ordered Ta0.5Nb0.5CoSi0.5Ge0.5 (space group I-4)
functional: mBJ
remark: doubtful
harmonic average of the effective mass of holes over crystal directions: 0.586 m_0

cubic perovskite BaSiO3
functional: B3PW91
computed direct band gap: 3.472 eV
shear modulus (VRH average): 135.9 GPa
aggregate Young's modulus Y (VRH): 334.1 GPa
elastic constant C11: 289.4 GPa
elastic constant C12: 163.0 GPa
elastic constant C44: 225.6 GPa

Zr2CrN (space group R-3m)
functional: DFT-r2SCAN
formation enthalpy: -0.75 eV per atom

ordered Zn0.5Hg0.5Sn0.5Ge0.5P2 (space group I-4)
functional: SCAN
remark: doubtful: it includes the strain energy of another functional's geometry
formation enthalpy: -0.11 eV per atom

Ca4Fe (space group Pm-3m)
functional: DFT-HSE06
bulk modulus: 20 GPa

TaNbBi2 (space group Pmm2), -2% biaxial strain in the (010) plane
functional: DFT-r2SCAN
mean atomic volume: 22.6 Å³/atom

ZnGa2O4 spinel, +3% uniaxial strain along [110]
functional: DFT-r2SCAN
E_strained − E_unstrained: 6.586 meV atom⁻¹
uniaxial stress σ (positive in tension): 6.758 GPa

ordered In0.2Ga0.4Al0.4Sb (space group Cm)
functional: GW (G0W0@HSE06)
computed direct band gap: 1.373 eV

Sc2TiN3 (space group Immm)
functional: RPA@r²SCAN
formation enthalpy: -1.96 eV per atom

Ga2S3 (space group R-3c)
functional: PET-OMAD-S (machine-learned potential)
κ_l,avg (300 K): 2.850 W/m·K
κ_L (⊥ c, 300 K): 2.324 W/m·K
phonon thermal conductivity along the c-axis at 300 K: 3.902 W/m·K
average κ_L at 300 K (isotopically pure): 2.861 W/m·K

Cu2CdSnS2Se2 (space group C2), -0.75% biaxial strain in the (001) plane
functional: DFT-r2SCAN
largest S–ligand distance in the first coordination shell: 2.553 Å
perpendicular strain ε_⊥ along the (001) normal: 0.855 %

SiP (space group C2/m), +3% uniaxial strain along [010], other dimensions held
functional: HSE06+D3(BJ)
remark: without LO-TO splitting
highest phonon wavenumber at q = 0 (without LO–TO splitting): 566 cm⁻¹
experiment: unstrained SiP (Cmc21): highest zone-centre phonon = 554 cm⁻¹ (polarised Raman)

ordered Mg0.75Zn0.25Se (space group R-3m), at 7.5 GPa
functional: DFT-PBEsol
mean atomic volume: 18.1 Å³/atom

Hf2GaN (space group P63/mmc)
functional: DFT-PBEsol
minimum optical phonon frequency ω_min at the Γ point (imaginary modes negative): 57.79 cm⁻¹

ordered Ta0.5Nb1.5CN (space group P3m1)
functional: DFT-PBEsol
formation enthalpy: -0.80 eV per atom

InGa2N2As (space group P3m1), +2.4% biaxial strain in the (10-10) plane
functional: HISS
computed VBM–CBM gap: 0.00 eV